DFT results

Within rev-vdW-DF2, CdGa$_4$Bi$_4$Te (#160) ((11-20) in-plane biaxial strain of -1.5%) is found to have a theoretical band gap E$_g$ of 0.00 eV. Within mBEEF, Ba$_2$Se$_3$S (#1) is found to have a theoretical band gap E$_g$ of 1.31 eV. In experiments on Ga0.5In0.5As (alloy, F-43m), the band gap is 0.72 eV (polycrystal, 300 K, direct, n = 5e16 to 2.5e18 cm-3, photoconductivity). InGaAs$_2$ (#166) was studied in HISS (remark: doubtful), where its theoretical band gap E$_g$ equals 0.45 eV. Within evGW0@r2SCAN, Cu$_3$TaS$_3$Se (#160) is found to have a theoretical band gap E$_g$ of 2.86 eV. Measurements on GeS2 (amorphous, glass) find an optical gap of 3.2 eV (approximate). GeS2 (Pa-3) was studied in HSE06+D3(BJ), where its theoretical band gap E$_g$ equals 0.00 eV. Within HSE06 hybrid DFT, Ta4ON (I-4m2) (on the lattice of Ta4CN) is found to have a theoretical band gap E$_g$ of 0.00 eV. TlHSe (#6) was studied in PBE0, where its theoretical band gap E$_g$ equals 1.51 eV. Within PBEsol+DMFT, MnHg3Se4 (P-42m) is found to have a theoretical band gap E$_g$ of 0.26 eV. Within optB88-vdW, CsInZrF$_6$ (#5) (remark: doubtful: it relaxed to a cell whose proportions differ from the given one's by over 8%) is found to have a theoretical band gap E$_g$ of 3.99 eV. Na$_2$AgCl$_3$ (#71) ((001) in-plane biaxial strain of +2%) was studied in HSE06 hybrid DFT, where its theoretical band gap E$_g$ equals 4.01 eV. Within DD-r2SCANH, ZrPtGe (#216) ((001) in-plane biaxial strain of -4.5%) is found to have a theoretical band gap E$_g$ of 1.40 eV. Al$_2$PAs (#156) (+1.5% [0001] uniaxial strain) was studied in r2SCAN meta-GGA, where its theoretical band gap E$_g$ equals 2.03 eV. Within DFT (PBEsol), ScAl$_2$N$_3$ (#36) is found to have a theoretical band gap E$_g$ of 2.63 eV. FeC$_2$N$_2$Se$_2$ (#12) was studied in r2SCAN meta-GGA (remark: not the ground state), where its theoretical band gap E$_g$ equals 0.49 eV. As$_2$Se$_2$IBr (#6) was studied in PBE0, where its theoretical band gap E$_g$ equals 2.27 eV. LiHg2BSe4 (I-4) was studied in HSE06 hybrid DFT, where its theoretical band gap E$_g$ equals 1.64 eV. BaCaZn$_2$Si$_2$ (#164) (using the BaCaZn$_2$Ge$_2$ cell parameters) was studied in LAK, where its theoretical band gap E$_g$ equals 0.00 eV. Within DFT (PBEsol), BaCaHgF$_6$ (#44) is found to have a theoretical band gap E$_g$ of 3.01 eV. Within HISS+SOC, Cu$_2$HfSTe$_2$ (#12) is found to have a theoretical band gap E$_g$ of 1.11 eV. When unstrained Li2O (Fm-3m) is measured, the band gap is 8.0 eV (single crystal). Within PBE0, Li$_2$O (#225) (+2.4% [110] uniaxial strain) is found to have a theoretical band gap E$_g$ of 7.29 eV. Within DFT-LDA, CaSnSSe (#25) (using the SrSnSSe cell parameters) is found to have a theoretical band gap E$_g$ of 0.20 eV. Within HSE12s, Ta$_2$WMo (#123) is found to have a theoretical band gap E$_g$ of 0.00 eV. In experiments on unstrained YB2 (P6/mmm), the band gap is 0 eV (metallic, no gap). YB2 (I4/mmm) (on the lattice of YC2) was studied in OFR2, where its theoretical band gap E$_g$ equals 0.00 eV. Within DFT-LDA, TiNb$_3$ (#123) is found to have a theoretical band gap E$_g$ of 0.00 eV. WPtNi$_2$ (#119) was studied in WC, where its theoretical band gap E$_g$ equals 0.00 eV. In the lab, unstrained ZnAl2Se4 (I-4) shows a band gap of 3.52 eV (13 K, optical energy gap). Within HISS, ZnAl2Se4 (I-42m) (+2% biaxial strain in the (110) plane) is found to have a theoretical band gap E$_g$ of 3.30 eV. Within DFT (PBEsol), Ba$_4$PtP (#10) ((010) in-plane biaxial strain of -0.5%) is found to have a theoretical band gap E$_g$ of 0.00 eV. Ga$_3$PAsSb (#8) was studied in DFT (PBEsol), where its theoretical band gap E$_g$ equals 0.34 eV. In$_4$BAs$_5$ (#44) was studied in DFT (PBEsol), where its theoretical band gap E$_g$ equals 0.00 eV. Within SOGGA, PbRuTeO$_6$ (#149) is found to have a theoretical band gap E$_g$ of 0.00 eV. Experimentally, unstrained Sb2Se3 (orthorhombic, Pnma) has a band gap of 1.2 eV (0 K, approximate). orthorhombic Sb2Se3 (Pnma) (-3% biaxial strain in the (100) plane) was studied in r2SCAN+D4, where its theoretical band gap E$_g$ equals 0.93 eV. Within DD-r2SCANH, InAl$_3$As$_2$Sb$_2$ (#160) ((0001) in-plane biaxial strain of +3%) is found to have a theoretical band gap E$_g$ of 1.07 eV.